Formula; Space group; Case; Method; Result; experiment
K2MgH3F; Immm; +1% biaxial strain in the (001) plane; DFT-r2SCAN; "lattice constant a 4.022 Å; lattice constant b 4.099 Å; lattice constant c 13.36 Å; density 1.878 g/cm³; mean distance to the nearest neighbour 2.222 Å; shortest distance from K to its first shell of neighbours 2.769 Å"; -
CsLiI2; P4/nmm; +3% uniaxial strain along [001], other dimensions held; GAM; "mean electronic relative permittivity 2.972; long-wavelength refractive index (mean over directions) 1.724; birefringence (extraordinary less ordinary index) -0.039"; -
Tl3SbS3; R3m; -; DFT-PBEsol; "lowest optical phonon at the zone centre (negative if imaginary) 32.76 cm⁻¹; mean lattice thermal conductivity at 300 K 0.355 W/(m K); lattice thermal conductivity across the c axis at 300 K 0.382 W/(m K); lattice thermal conductivity along the c axis at 300 K 0.299 W/(m K); mean lattice thermal conductivity at 300 K with a single isotope of each element 0.355 W/(m K)"; thermal conductivity 0.42 W/(m K) (300 K)
BaMgCu2Al2 intermetallic; P-3m1; -; r2SCAN+SOC; energy of formation -0.21 eV/atom; -